In experiments on CdSe (P63mc), the electron mass is 0.13 m_e (mean value). At the GGA-PBE level, wurtzite CdSe (P63mc) shows an electron effective mass of 0.07 m_e.
According to WC, GaAlS3 (Cm) (remark: doubtful) has a hole mass (harmonic mean over directions) of 0.845 m_e.
According to r2SCAN+rVV10, WMo2VTe8 (Pmm2) has a volume of 25.7 Å³/atom.
Experiment gives unstrained LaAlO3 (R-3c) a band gap of 5.6 eV (single crystal, optical measurement). At the HSE06@PBE level, cubic LaAlO3 (Pm-3m) (-1% uniaxial strain along [110]) shows a calculated smallest direct gap of 5.220 eV.
At the GGA-PBE level, Ru5Pt (P-6m2) shows a bulk modulus of 297 GPa.
According to PET-OMat-S (machine-learned potential), Au4In (P-6m2) (remark: doubtful: it relaxed to a cell whose proportions differ from the given one's by over 8%; without LO-TO splitting) has a highest zone-center phonon of 147 cm-1.
When unstrained MnO2 (P42/mnm) is measured, the volume is 9.25 Å³/atom (diffraction). According to GGA-PBE, MnO2 (P42nm) (+1% biaxial strain in the (001) plane) has a volume of 9.5 Å³/atom.
At the r2SCAN+D3(BJ)-ATM level, ZnCdC2O6 (R-3) shows a hole mass (harmonic mean over directions) of 1.720 m_e.
According to SevenNet-l3i5 (machine-learned potential), Ag3Cu2Cl5 (C2/m) has a volume of 24.2 Å³/atom.
According to GFN1-xTB (tight binding), WMo3S6Se2 (Cm) (at 6 GPa) has a volume of 16.6 Å³/atom.
When GaP (P63mc) is measured, the band gap is 2.19 eV (nanostructure, film, 10 K, photoluminescence excitation). At the GGA-PBE level, hexagonal GaP shows a calculated band gap of 1.29 eV.
At the GGA-PBE level, GaAlP2 (R3m) (-4.5% biaxial strain in the (0001) plane) shows a strain normal to the (0001) plane of 1.721 %.
According to PET-MAD-S 1.6 (machine-learned potential), Lu6ZnSnC2 (P4/mmm) has a shear modulus (Hill average) of 69.66 GPa, a Young's modulus (Hill average) of 168.7 GPa, an elastic constant C11 of 199.4 GPa, an elastic constant C12 of 46.74 GPa, an elastic constant C13 of 44.87 GPa and an elastic constant C33 of 203.5 GPa.
Measurements on SiO2 (P6222) find a volume of 13.23 Å³/atom (diffraction). According to r²SCAN, SiO2 (P6222) has a volume of 13.7 Å³/atom.
At the GGA-PBE level, RbAu3O2 (P-3m1) shows a volume of 26.9 Å³/atom.
At the GGA-PBEsol level, Li7AgO4 (P-43m) (on the lattice of NaLi7O4) shows a calculated band gap of 2.49 eV.
At the r²SCAN level, Ta5NbC6 (P-3m1) shows a density of states within about 0.4 eV of the Fermi level of 0.313 states/eV per atom.
At the r²SCAN level, ZrCrMnOs (I-4m2) (on the lattice of ZrMoMnOs) shows a density of states within about 0.4 eV of the Fermi level of 1.092 states/eV per atom, a spin polarisation near the Fermi level of 36.02 % and a largest spin moment on one atom of 3.831 μB.
According to r²SCAN, LiInOTe (Pmm2) (-2.25% biaxial strain in the (001) plane, other dimensions held) (remark: doubtful: it relaxed to a cell whose proportions differ from the given one's by over 8%) has a density of states within about 0.2 eV of the Fermi level of 0.186 states/eV per atom, a mean Fermi velocity of 4.342 10⁵ m/s, an energy relative to the unstrained cell of 8.367 meV/atom and a mean in-plane stress, positive in tension of -2.956 GPa.
At the GGA-PBEsol level, In2GaSc3N6 (Cm) (on the lattice of In2GaAl3N6) shows a mean distance to the nearest neighbour of 1.956 Å and a mean distance from the Sc site to its 4 nearest neighbours of 1.987 Å.
According to GGA-PBE, PdNiGe2 (Pmc2_1) (remark: doubtful: it includes the strain energy of another functional's geometry) has a formation energy of -0.34 eV/atom.
At the GGA-PBE level, CuBiTeSe (Pmc21) shows a longest distance from Bi to its first shell of neighbours of 3.259 Å.
In the lab, BaF2 (fluorite, Fm-3m) shows a highest zone-centre phonon of 240.9 cm⁻¹ (single crystal, 300 K, Raman spectroscopy). According to GGA-PBE, PbCl2-type BaF2 (remark: without LO-TO splitting) has a highest zone-center phonon of 320 cm-1.
Experiment gives unstrained Co (P63/mmc) a saturation moment per atom of 1.71 μB. At the GGA-PBE level, hcp Co (P63/mmc) (-1% uniaxial strain along [0001]) shows a magnetic moment of 1.59 μB/atom.
According to SevenNet-l3i5 (machine-learned potential), GdFeCoGe2 (I-4m2) has a shear modulus (Hill average) of 48.60 GPa, a Young's modulus (Hill average) of 128.6 GPa, an elastic constant C11 of 182.7 GPa, an elastic constant C12 of 79.39 GPa, an elastic constant C13 of 98.38 GPa and an elastic constant C33 of 169.2 GPa.
At the rSCAN level, Au4OS (P-43m) shows a hole mass (harmonic mean over directions) of 0.320 m_e.
At the HSE06@PBE level, MgHgZnTe3 (Cm) shows a calculated smallest direct gap of 1.571 eV.
At the PBE0@PBE level, Sn2S3Se (P2_1/m) shows a calculated smallest direct gap of 2.373 eV.
At the MACE-MPA-0+D3(BJ) (machine-learned potential) level, Cu2InGaO4 (P-3m1) (-2.4% biaxial strain in the (0001) plane) shows a lowest optical phonon at the zone centre (negative if imaginary) of 36.40 cm⁻¹.
At the LDA level, PbZnSeTe (P3m1) shows a volume of 30.4 Å³/atom.
At the GGA-PBE level, Mn2B2C (Cmcm) shows a magnetic moment of 0.96 μB/atom.
As measured, unstrained NiPS3 (C2/m) has a band gap of 1.6 eV. According to HSE, NiPS3 (C2/m) (+1% biaxial strain in the (001) plane, other dimensions held) has a calculated band gap of 2.85 eV.